[r²SCAN+rVV10, from the optical spectrum] palladium germanide Pd3Ge [I4/mcm, tetragonal]: conduction-electron plasma energy = 2.33 eV
[r²SCAN, from the optical spectrum] Ti3MoAl2 [P-3m1]: conduction-electron plasma energy = 1.71 eV
[r²SCAN, from the optical spectrum] tantalum vanadium carbide Ta2VC3 [P-3m1, trigonal]: conduction-electron plasma energy = 4.27 eV
[r²SCAN, from the optical spectrum] intermetallic VNi5Cu2 [I4/mmm, tetragonal]: conduction-electron plasma energy = 3.17 eV
[r²SCAN, from the optical spectrum] intermetallic SmPdAl [Pnma, orthorhombic]: conduction-electron plasma energy = 3.19 eV
[r²SCAN, from the optical spectrum] intermetallic Mn2Pd5Zn [Pbam, orthorhombic]: conduction-electron plasma energy = 4.66 eV
[r²SCAN, from the optical spectrum] gallium tantalum nitride GaTa3N4 [Pm-3m, cubic]: conduction-electron plasma energy = 8.76 eV
[r²SCAN, from the optical spectrum] barium tin antimonide Ba4SnSb [I41/amd, tetragonal]: conduction-electron plasma energy = 1.86 eV
[r²SCAN, from the optical spectrum] intermetallic Pt4Au5 [I4/mmm, tetragonal]: conduction-electron plasma energy = 6.19 eV
[r²SCAN, from the optical spectrum] Ni9SiSb2 [P4/mmm, tetragonal]: conduction-electron plasma energy = 3.24 eV
[r²SCAN, from the optical spectrum] Sc6CN2 [C2/m, monoclinic]: conduction-electron plasma energy = 2.86 eV
[r²SCAN, from the optical spectrum] intermetallic UNiIr2 [P4/mmm, tetragonal], wavelength: 633, thickness: 10: conduction-electron plasma energy = 3.30 eV
[r²SCAN, from the optical spectrum] rock-salt TaC [Fm-3m], wavelength: 633, thickness: 10: conduction-electron plasma energy = 8.44 eV; vs lab value: plasma energy 7.9 eV (fit to optical phase data)
[r²SCAN+rVV10, from the optical spectrum] zirconium bismuth antimonide Zr3Bi2Sb [Cmcm, orthorhombic]: conduction-electron plasma energy = 2.33 eV
[r²SCAN, from the optical spectrum] HfTa2N [P4/nmm]: conduction-electron plasma energy = 4.76 eV
[r²SCAN, from the optical spectrum] intermetallic Ti3Mo [Cmcm, orthorhombic]: conduction-electron plasma energy = 3.63 eV
[r²SCAN, from the optical spectrum] tantalum phosphide Ta3P [P42/n, tetragonal]: conduction-electron plasma energy = 2.25 eV
[r²SCAN, from the optical spectrum] intermetallic CrGa2 [P4/mmm, tetragonal]: conduction-electron plasma energy = 3.28 eV
[r²SCAN+rVV10, from the optical spectrum] Ti4CN3 [R-3m, rhombohedral]: conduction-electron plasma energy = 6.36 eV
[r²SCAN, from the optical spectrum] Ti5CN4 [R-3m, rhombohedral]: conduction-electron plasma energy = 6.48 eV
[r²SCAN, from the optical spectrum] intermetallic Fe8Al [I4/mmm, tetragonal]: conduction-electron plasma energy = 5.47 eV
[PBEsol, from the optical spectrum] intermetallic ZrMo7 [P4/mmm, tetragonal], wavelength: 633, thickness: 10: conduction-electron plasma energy = 6.80 eV
[PBEsol, from the optical spectrum] indium tantalum nitride InTa3N4 [Pm-3m, cubic], wavelength: 633, thickness: 10: conduction-electron plasma energy = 7.77 eV
[r²SCAN+rVV10, from the optical spectrum] magnesium gallium germanide Mg6GaGe2 [P-62m, hexagonal], wavelength: 1240, thickness: 10: conduction-electron plasma energy = 4.30 eV